Calculated properties

Fe$_{8}$OsAl$_{6}$Si$_{9}$ (P$\bar{1}$, no. 2) by DFT (r2SCAN) → bulk modulus B$_{0}$ 169 GPa
AgCdZn$_{2}$ (Pmn2$_{1}$, no. 31) by DFT (r2SCAN) → net magnetic moment μ 0.00 μB/atom
NbW$_{5}$B$_{3}$(510) (Ima2, no. 46) by r2SCAN+rVV10 → surface energy σ 3.79 J m-2
gallium antimonate (I4$_{1}$md, no. 109), temperature: 300, bands: hse06, carriers: electrons, doping: 19 by strained cells' levels (r2SCAN, without spin-orbit coupling) → conduction-band deformation potential 10.1 eV
ordered Ti$_{5}$Ge$_{2.5}$Si$_{0.5}$ (I422, no. 97) by DFT (r2SCAN) → shear modulus of elasticity 81 GPa, tensile modulus 204 GPa
potassium metavanadate (Pma2, no. 28) by hybrid DFT (HSE06) → calculated direct band gap 4.71 eV [measured: KVO3 (Pbcm): band gap 3.1 eV (powder, 295 K, diffuse reflectance)]
Be$_{4}$GeTe$_{5}$ (P3m1, no. 156) by hybrid DFT (HSE06) → calculated direct band gap 1.52 eV
Al$_{2}$SiTe (I$\bar{4}$2d, no. 122), temperature: 300 by DFT (r2SCAN) → lattice thermal conductivity κ$_{L}$ in the c direction at 300 K from the phonon BTE with the r2SCAN functional 14.78 W m-1 K-1, increase in κ$_{L}$ from natural abundance to isotopically pure at 300 K in r2SCAN 5.1 %
GaMoO$_{3}$ (P6$_{3}$/mmc, no. 194), temperature: 300 by r2SCAN+U → four-phonon scattering fraction for heat-carrying modes at 300 K from the Boltzmann transport equation with r2SCAN+U 7.8 %, mean free path at which the normalized cumulative κ$_{ph}$ reaches 0.5 at 300 K in r²SCAN+U BTE calculations 216.1 nm
CdPd$_{15}$Pt$_{18}$Se$_{30}$ (P$\bar{4}$3m, no. 215) by DFT (r2SCAN) → net magnetic moment μ 0.00 μB/atom
CuWMoO7 (P-1) by DFT (r2SCAN) → maximum magnetic moment on an individual atom 0.63 Bohr magnetons, μ$_{0M}$ 0.00 T, energy advantage of parallel spin alignment over the best alternative arrangement -17 meV per magnetic atom
NaCa$_{2}$Lu$_{2}$AsSe$_{2}$S$_{2}$ (C2/m, no. 12) by TASK → calculated smallest vertical gap minus fundamental gap at the TASK level 0.26 eV
Mg$_{3}$NiO$_{4}$ (I4/mmm, no. 139) by r2SCAN+U+rVV10 → shear modulus of elasticity 133 GPa, tensile modulus 320 GPa
Ba$_{3}$Pt$_{4}$As$_{4}$ (Immm, no. 71) by DFT (r2SCAN) → volume per atom 23.9 Å³/atom
GeSiAs (R$\bar{3}$m, no. 166) by hybrid DFT (HSE06) → calculated direct band gap 0.63 eV
YInTe$_{2}$ (R$\bar{3}$m, no. 166) by DFT (r2SCAN) → shear modulus of elasticity 21 GPa, tensile modulus 51 GPa